According to rSCAN, tetragonal ZnRb$_{2}$Br$_{4}$ (I4/mmm) (remark: doubtful: it includes the strain energy of another functional's geometry) has a formation enthalpy of -1.64 eV/atom.
At the HSE level, hexagonal InAuTi$_{4}$C$_{2}$ (P-6m2) shows a formation enthalpy of -0.77 eV/atom.
At the r²SCAN level, rhombohedral Pb$_{5}$Ge$_{2}$S$_{5}$Se$_{2}$ (R3m) shows a formation enthalpy of -0.52 eV/atom.
At the AM05 level, orthorhombic AlPtSr$_{2}$ (Amm2) (remark: doubtful: it includes the strain energy of another functional's geometry) shows a formation enthalpy of -0.50 eV/atom.
At the LDA level, orthorhombic Zn$_{2}$Zr$_{2}$CdMg (Imma) (remark: doubtful: it includes the strain energy of another functional's geometry) shows a formation enthalpy of -0.14 eV/atom.
According to r²SCAN, cristobalite-type PNO (I2$_{1}$2$_{1}$2$_{1}$) has a formation enthalpy of -1.28 eV/atom. Experimentally, PNO (alloy, I-42d) has a formation enthalpy of -371.7 kJ/mol, or -1.284 eV/atom (298 K, high-temperature solution calorimetry in sodium molybdate melt).
According to GGA-PBEsol, Cu2MnSnSSe3 (Cm) has a formation enthalpy of -0.30 eV/atom.
At the HSE06+D3(BJ) level, MoReS3Se (P3m1) shows a formation enthalpy of -0.68 eV/atom.
According to WC, hexagonal Cu$_{2}$Li$_{2}$SeTe (P-6m2) (remark: doubtful: it relaxed to a cell whose proportions differ from the given one's by over 8%) has a formation enthalpy of -0.47 eV/atom.
According to r2SCAN+D3(BJ)-ATM, orthorhombic Lu$_{3}$LaS$_{4}$F$_{4}$ (Imm2) has a formation enthalpy of -3.27 eV/atom.
According to SevenNet-l3i5 (machine-learned potential), LaWN3 (Pmc21) has a formation enthalpy of -1.05 eV/atom.
At the r²SCAN level, cubic PbSr$_{6}$O$_{8}$ (Fm-3m) shows a formation enthalpy of -2.63 eV/atom.
At the MS0 level, Sn2Ge3C (P3m1) (remark: doubtful: it includes the strain energy of another functional's geometry) shows a formation enthalpy of 0.44 eV/atom.
According to r2SCAN+SOC, monoclinic ordered AlP$_{0.625}$Sb$_{0.375}$ (Pm) (remark: doubtful: it includes the strain energy of another functional's geometry) has a formation enthalpy of -0.50 eV/atom.
At the GGA-PBEsol level, orthorhombic Bi$_{3}$AlGa$_{3}$N (Pmm2) shows a formation enthalpy of -0.01 eV/atom.
According to PET-OMat-S (machine-learned potential), hexagonal Cu$_{2}$La$_{2}$SbP (P-6m2) has a formation enthalpy of -0.86 eV/atom.
According to PET-OMAD-S (machine-learned potential), MoV2 (Fd-3m) has a formation enthalpy of 0.00 eV/atom.
At the WC level, hexagonal NiHfP (P-6m2) shows a formation enthalpy of -1.15 eV/atom.
According to HSE, trigonal IrRuSrSe$_{6}$ (P312) has a formation enthalpy of -0.56 eV/atom.
According to SevenNet-0 (machine-learned potential), monoclinic YGd$_{3}$O$_{4}$F$_{4}$ (Cm) has a formation enthalpy of -3.83 eV/atom.
At the r²SCAN level, HfCuGa5 (P4/mmm) shows a formation enthalpy of -0.20 eV/atom.
According to LDA, Rb2LaBiS4 (P2/m) has a formation enthalpy of -1.44 eV/atom.
At the GGA-PBEsol level, tetragonal Ni$_{5}$CoPtMn (P4/mmm) shows a formation enthalpy of -0.04 eV/atom.
At the GGA-PBEsol level, cubic TaHf$_{3}$As (Pm-3m) shows a formation enthalpy of 0.40 eV/atom.
At the vdW-DF2 level, WCu3 (P63/mmc) (remark: doubtful: it includes the strain energy of another functional's geometry) shows a formation enthalpy of 0.52 eV/atom.
According to PET-OMat-S (machine-learned potential), hexagonal TiAs$_{2}$ (P6$_{4}$22) has a formation enthalpy of -0.49 eV/atom.
At the GGA-PBEsol level, CaMg2P2O8 (R-3) shows a formation enthalpy of -2.71 eV/atom.
According to r2SCAN+SOC, orthorhombic Mo$_{3}$Ta (Cmcm) has a formation enthalpy of -0.13 eV/atom.
At the SevenNet-l3i5 (machine-learned potential) level, Sr2AuCu (Fm-3m) shows a formation enthalpy of -0.37 eV/atom.
According to WC, monoclinic ordered In$_{0.4}$Sc$_{0.6}$N (C2/m) (remark: doubtful: it includes the strain energy of another functional's geometry) has a formation enthalpy of -1.16 eV/atom.
According to GGA-PBEsol, FeIr7 (Fm-3m) (remark: not the ground state) has a formation enthalpy of -0.01 eV/atom.
At the GGA-PBEsol level, monoclinic MgLiRbO$_{2}$ (C2/m) shows a formation enthalpy of -1.95 eV/atom.